According to optB86b-vdW, L21 Mn<sub>2</sub>VGa has a magnetization M of 0.49 Bohr magnetons per atom. When it is measured, the saturation moment per atom is 0.45 μB (polycrystal, 5 K, SQUID VSM magnetisation).
At the HSEsol level, monoclinic NiWO<sub>4</sub> (nickel tungstate) (P2/c, #13) shows a clamped-ion dielectric permittivity ε(∞) of 5.03.
According to vdW-DF-cx, tetragonal Cu<sub>2</sub>CoSnS<sub>4</sub> (copper cobalt tin sulfide) (I-42m, #121) has a formation enthalpy of -0.33 eV/atom.
According to r2SCAN, orthorhombic Cs<sub>2</sub>ZnSn<sub>3</sub>Se<sub>8</sub> (P2<sub>1</sub>2<sub>1</sub>2<sub>1</sub>, #19) has a cohesive energy of 3.15 eV/atom.
At the RPBE level, triclinic ZnMoO<sub>4</sub> (zinc molybdate) (P-1, #2) (remark: it relaxed far from the starting structure) shows a unit cell dimension a of 7.159 Å, a lattice parameter b of 8.644 Å, a unit-cell parameter c of 10.208 Å, an angle between the b and c axes of 99.92 degrees, a β angle of 105.58 degrees and a lattice angle γ of 102.48 degrees.
At the G0W0 from r2SCAN level, orthorhombic Ag<sub>2</sub>Nb(S<sub>2</sub>)(P<sub>2</sub>S<sub>6</sub>) (Pnma, #62) (at the r2SCAN geometry) shows a computed lowest direct bandgap of 2.94 eV.
According to r2SCAN+rVV10, minium (red lead) has a formation enthalpy of -1.20 eV/atom. Measurements on it find a formation enthalpy of -1.088 eV/atom (tetragonal, 298 K).
According to r2SCAN, rhombohedral antimony has a cohesive energy of 2.55 eV/atom. Measurements on it find a cohesive energy of 262 kJ/mol (heat of atomization).
According to r2SCANh, SeCl4 (C2/c) has a unit cell dimension a of 16.868 Å, a lattice parameter b of 10.068 Å, a unit-cell parameter c of 15.285 Å and a β angle of 116.80 degrees.
At the revPBE level, chalcopyrite-type zinc silicon phosphide shows a static k value of 12.4. Experiment gives it a static permittivity of 11.52 (average over crystal directions).
According to MS2, CaI2 (P-3m1) has a unit cell dimension a of 4.522 Å and a unit-cell parameter c of 7.367 Å. As measured, it has a = 4.48, c = 6.96 Å (diffraction).
At the r2SCAN0 level, szomolnokite (FeSO<sub>4</sub>·H<sub>2</sub>O) (C2/c, #15) shows an effective isotropic shear modulus μ of 25.8 GPa, an isotropic Young's modulus of 66.6 GPa, an isotropic transverse contraction ratio of 0.288, a stiffness matrix element C11 of 131 GPa, a stiffness matrix element C12 of 61.1 GPa and a stiffness matrix element C13 of 35.4 GPa.